## NbMoSi [Pnma, no. 62], neutral molybdenum-site vacancy (V(Mo)), 24-atom cell
PBEsol results
average DOS within approximately ±0.4 eV of the Fermi level: 0.580 states/eV per atom

## CaIr4Si2 [P42/mnm, no. 136]
PBEsol results
compression modulus: 221 GPa

## YMoN3(001) surface [C2/c, no. 15], 11.5 Å film
r2SCAN results
surface energy per unit area: 1.58 J/m2

## Mn3PtS8 [R-3m, no. 166], neutral platinum-on-sulfur antisite defect (Pt(S)) (next to 3 Mn), 24-atom cell
LDA results
total spin magnetic moment of the cell: 18 μ_B
largest on-site spin moment: 3.028 μ_B

## Ni2Si [P4/nmm], (100) surface, 8.5 Å film
LDA results
remark: doubtful: it includes the strain energy of another functional's geometry
surface energy per unit area: 2.24 J/m2

## wurtzite CdO [P63mc]
MS-PBEl results
remark: doubtful: it includes the strain energy of another functional's geometry
formation enthalpy: -0.90 eV atom⁻¹
experimental value: CdO (monteponite, Fm-3m): formation enthalpy -61.7 kcal/mol (298 K)

## Sc3IrRhCu [C2/m, no. 12]
LDA results
average DOS within approximately ±0.4 eV of the Fermi level: 0.579 states/eV per atom

## Nb2WVS8 [Pmm2], neutral Nb vacancy (site 2 of 2), 24-atom cell
HLE17 results
remark: doubtful: the cell, or its vacuum, may be too small for this result
degree of spin polarisation around E_F: -19.40 %

## NbRu3Ge2 [P4/mmm, no. 123], neutral germanium-on-niobium antisite defect (Ge(Nb)), 24-atom cell
HSEsol results
average DOS within approximately ±0.4 eV of the Fermi level: 0.303 states/eV per atom

## FePt12In3 [P4/mmm, no. 123], neutral iron-on-platinum antisite defect (Fe(Pt)) (site 4 of 5), 32-atom cell
r2SCAN results
average DOS within approximately ±0.4 eV of the Fermi level: 0.595 states/eV per atom
degree of spin polarisation around E_F: -4.36 %
total spin magnetic moment of the cell: 13.36 μ_B
largest on-site spin moment: 3.569 μ_B

## ordered In1.5Ga0.5NAs [Cm, no. 8], neutral hydrogen at an interstitial site (H(i)), 48-atom cell
r2SCAN results
calculated electronic gap between occupied and empty levels: 0.000 eV

## ordered In0.75Ga0.25As0.25Sb0.75(11-20) surface [R3m, no. 160], 4.5 Å film
r2SCAN+D3(BJ) results
remark: doubtful: it includes the strain energy of another functional's geometry
surface energy per unit area: 0.48 J/m2

## pyrochlore Gd2Sn2O7
GAM results
largest on-site spin moment: 6.752 μ_B
experimental value: ordered moment 6 μB (pyrochlore, for Gd, 0.1 K, powder neutron diffraction)

## RuAgO3 [Pmmm, no. 47], neutral hydrogen at an interstitial site (H(i)), 30-atom cell
SCAN+rVV10 results
average DOS within approximately ±0.4 eV of the Fermi level: 0.487 states/eV per atom

## LaPdBi2(100) surface [P4/nmm, no. 129], 9.3 Å film
PBEsol results
electron work function: 3.67 eV

## Pt3Au(110) surface [Pmmm, no. 47], 4.6 Å film
HSE06 results
electron work function: 5.64 eV

## Bi2Sb2Ga2Te9 [C2/m, no. 12]
rev-vdW-DF2 results
volume: 31.7 Å^3/atom

## ZrPtZn2 [F-43m]
r2SCAN results
average DOS within approximately ±0.4 eV of the Fermi level: 0.372 states/eV per atom

## Ti3VC2N2 [Cm, no. 8], neutral nitrogen-site vacancy (v(N)) (next to 5 Ti and 1 V), 32-atom cell, from the pure elements
HSE06 results
remark: doubtful: it includes the strain energy of another functional's geometry
E_f: 2.07 eV

## Ag3Cu(100) surface [P4/nmm, no. 129], 8.5 Å film
r2SCAN results
remark: doubtful
average DOS within approximately ±0.2 eV of the Fermi level: 0.351 states/eV per atom

## InP [P42/mnm], (100) surface, 14.3 Å film
LDA results
calculated energy band gap: 0.96 eV
experimental value: bulk InP (zinc blende, F-43m): band gap 1.34 eV (300 K)

## Pd6CuZn2(100) surface [Fmmm, no. 69], 6.0 Å film
vdW-DF-cx results
remark: doubtful: it includes the strain energy of another functional's geometry
surface energy per unit area: 2.03 J/m2

## Rh2CoAl3 [P4/mmm, no. 123], neutral rhodium-on-cobalt antisite defect (Rh(Co)), 24-atom cell
OFR2 results
average DOS within approximately ±0.4 eV of the Fermi level: 0.270 states/eV per atom
degree of spin polarisation around E_F: 21.47 %
total spin magnetic moment of the cell: 1.184 μ_B
largest on-site spin moment: 0.530 μ_B

## Mo2O3 [R-3c], (10-11) surface, 9.7 Å film
HSE06 results
average DOS within approximately ±0.2 eV of the Fermi level: 0.238 states/eV per atom